Formula  Symmetry  System  measured  Method  Result
La2SnCl2  No. 166  -  -  CAM-B3LYP  calculated smallest direct gap 3.677 eV
Cs2Cu2Cd2Se3S  No. 8  +2.25% strain applied along the [100] axis  -  LMBJ  calculated smallest direct gap 2.369 eV
Zn3S2Se  No. 160  -  -  PBEsol  calculated smallest direct gap 1.552 eV
C20H8N2S4  No. 4  at p = 3 GPa  -  rev-vdW-DF2  calculated smallest direct gap 1.558 eV
tungsten triselenide  No. 127  -  -  HSE06@PBE  calculated smallest direct gap 1.433 eV
TlAlPAs  No. 8  -  -  M06  calculated smallest direct gap 1.505 eV
Pb3Si3N8  No. 174  -  -  GW (G0W0 from r²SCAN)  calculated smallest direct gap 1.153 eV
InAsF6  R-3  -  -  DSH  calculated smallest direct gap 7.206 eV
Li2TaNbO6  R3  -  -  GW (G0W0 from r²SCAN)  calculated smallest direct gap 5.328 eV
MgHg4SSe4  No. 160  -  -  HSE06  calculated smallest direct gap 0.301 eV
Ti2FePdBi2  No. 122  at p = 2.5 GPa  -  HSE06  calculated smallest direct gap 1.153 eV
Lu3Cu3SeS5  No. 157  -  -  r2SCAN  calculated smallest direct gap 2.222 eV
gamma-nitrogen  -  -  N2 (Pa-3): optical gap 8.5 eV (film, 6 K, VUV absorption)  HSE06+D3(BJ)  calculated smallest direct gap 9.212 eV
ordered Si0.4Ge0.6  No. 160  -  -  HSE06  calculated smallest direct gap 1.484 eV
IGZO  No. 160  -  InGaZnO4 (R-3m): band gap 3.27 eV (powder, optical gap)  HSE06  calculated smallest direct gap 3.010 eV
Na2ZnSnS4  No. 121  -  Na2ZnSnS4 (tetragonal, I-4): band gap 3.1 eV  r²SCANh  calculated smallest direct gap 2.598 eV; median energy of the optical transitions 7.296 eV
C9H7N5  No. 2  at p = 4.5 GPa  -  DD-r²SCANH  calculated smallest direct gap 5.703 eV
PbZn7O8  P3m1  +1.5% biaxial strain in the (0001) plane  -  PBEsol  calculated smallest direct gap 1.995 eV
Pb3SeTe2  No. 139  -  -  evGW@r²SCAN  calculated smallest direct gap 0.794 eV; median energy of the optical transitions 2.490 eV
GaY3N4  No. 12  -  -  r2SCAN  calculated smallest direct gap 1.736 eV
Sn2PbTe3  No. 15  -  -  HSE06  calculated smallest direct gap 0.449 eV
LiAg2BiCl6  No. 146  -  -  HSE06  calculated smallest direct gap 4.436 eV
GaBP2  No. 156  -  -  evGW0@r²SCAN  calculated smallest direct gap 1.443 eV
rhombohedral sulfur  No. 148  at p = 1.5 GPa  -  LDA  calculated smallest direct gap 1.615 eV
La2SnBr2  No. 166  ε_biax = +2% in the (0001) plane  -  rVV10  calculated smallest direct gap 0.484 eV
PbScAuSe3  P21/m  -  -  r2SCAN  calculated smallest direct gap 0.448 eV
HfS3  Cmcm  +1% biaxial strain in the (010) plane  HfS3 (monoclinic ZrSe3-type, P21/m): smallest direct gap 2.3 eV (nanostructure, UV-vis-NIR absorption)  optB88-vdW  calculated smallest direct gap 0.990 eV
cubic potassium cadmium fluoride  -  -  -  PBEsol  calculated smallest direct gap 4.648 eV
CaTiAs2O8  No. 147  -  -  DD-RSH-CAM  calculated smallest direct gap 5.435 eV; median energy of the optical transitions 11.18 eV
CaSbAsO6  No. 149  -  -  revTPSS  calculated smallest direct gap 3.517 eV
InAl3SbAs3  No. 156  in the unit cell of GaAl3SbAs3  -  HSE06  calculated smallest direct gap 1.213 eV
C3BrN  P21/m  at 2 GPa  -  rev-vdW-DF2  calculated smallest direct gap 3.077 eV